Calculated properties

MnS in No. 36 (ε_[100] = -1.5%, uniaxial) was studied in PBEsol (remark: doubtful), where its conduction-band effective mass equals 1.29 m_e.
Within PW91, GeHf5N8 in No. 82 is found to have a formation enthalpy of -1.44 eV/atom.
Within PBE+D3(BJ), ordered Ta0.75Nb0.25S2 in No. 25 (biaxially strained by -1% in the (010) plane) (remark: doubtful) is found to have an average DOS within approximately ±0.4 eV of the Fermi level of 0.618 states/eV per atom.
A sheet of As2Te3 (+1.5% uniaxial strain along the shortest lattice vector) was studied in PBEsol+D3(BJ), where its E_vac − E_CBM equals 4.27 eV.
Li2MnRhF7 in No. 46 was studied in r2SCAN, where its total magnetic moment per atom equals 0.00 μB/atom.
Within MEAM (force field), L10 CuNi in No. 123 (ε_[100] = +2%, uniaxial) is found to have a ΔE vs. the undeformed cell of 2.515 meV atom⁻¹ and a σ (uniaxial, tension positive) of 3.410 GPa.
Cu in No. 229 was studied in LDA, where its computed bandgap equals 0.00 eV. Measurements on Cu (Fm-3m) find a band gap of 0 eV (a metal, no gap).
Within RPBE, ordered Mg0.5Cd0.5O in No. 123 is found to have a formation enthalpy of -1.68 eV/atom.
RbCuTe in P4/nmm (-0.5% biaxial strain in the (001) plane) was studied in PET-OMAD-S (machine-learned potential) (remark: without LO-TO splitting), where its highest-frequency Γ mode without LO–TO splitting equals 137 cm⁻¹.
Within PET-OMat-S (machine-learned potential), InGa2P2As in P3m1 (remark: without LO-TO splitting) is found to have a highest-frequency Γ mode without LO–TO splitting of 348 cm⁻¹.
ScYAl2O6 in No. 164 (+1.6% (11-20) biaxial strain, out-of-plane dimension fixed) was studied in PBEsol, where its computed bandgap equals 3.68 eV.
cubic Mg2Si was studied in LDA, where its incompressibility equals 60 GPa. In the lab, Mg2Si (Fm-3m) shows a bulk modulus of 57 GPa.
Cu3Te2 in No. 99 (+4.5% (001) biaxial strain, out-of-plane dimension fixed) was studied in PBEsol, where its average DOS within approximately ±0.2 eV of the Fermi level equals 0.464 states/eV per atom, its ΔE vs. the undeformed cell equals 31.68 meV atom⁻¹ and its half-trace of the in-plane stress tensor (compression negative) equals 5.426 GPa.
Ag2MgGeS4 in Aem2 was studied in PBEsol (remark: doubtful), where its harmonic mean of the directional hole effective masses equals 0.786 m_e.
Within SevenNet-0 (machine-learned potential), HfZrN2 in P4/nmm (-1% biaxial strain in the (001) plane) is found to have an average volume per atom of 11.9 Å^3/atom.
Within PET-OMAD-S (machine-learned potential), LaY3N4 in Cmmm (-1% biaxial strain in the (001) plane) is found to have a ΔE vs. the undeformed cell of 3.041 meV atom⁻¹ and a half-trace of the in-plane stress tensor (compression negative) of -3.196 GPa.
Ba2TiMnO6 in No. 123 was studied in PBE (remark: not the ground state), where its average DOS within approximately ±0.2 eV of the Fermi level equals 0.104 states/eV per atom, its spin polarisation near the Fermi level equals 93.49 % and its largest local spin magnetic moment μ_spin equals 2.729 μB.
Within PBEsol, La3Ag3Si2Ge in No. 174 (+1% (0001) biaxial strain, out-of-plane dimension fixed) (remark: doubtful) is found to have an average DOS within approximately ±0.2 eV of the Fermi level of 0.179 states/eV per atom.
ordered Cd0.2Hg0.2Zn0.6S in No. 160 (biaxially strained by -0.8% in the (0001) plane) was studied in PBEsol, where its harmonic mean of the directional hole effective masses equals 0.336 m_e, its ΔE vs. the undeformed cell equals 1.188 meV atom⁻¹ and its half-trace of the in-plane stress tensor (compression negative) equals -0.958 GPa.
zinc-blende CdTe in F-43m was studied in PBE+D3(BJ), where its harmonic mean of the directional hole effective masses equals 0.147 m_e. In the lab, it shows a hole mass of 0.75 m_e (zincblende).
A sheet of SnSSe (cell parameters taken from MoSSe) was studied in PBEsol, where its computed bandgap equals 0.00 eV.
Within LDA, PdSe2 in No. 61 is found to have an average volume per atom of 19.2 Å^3/atom. As measured, it has a volume of 21.20 Å³/atom (diffraction).
Within PBE0@PBE, a sheet of Mo2SSe3 (-0.75% biaxial strain in its plane) is found to have a computed minimum direct energy gap of 2.764 eV.
ordered PbSe0.25S0.75 in No. 221 was studied in r2SCAN (remark: doubtful: it includes the strain energy of another functional's geometry), where its formation enthalpy equals -0.66 eV/atom.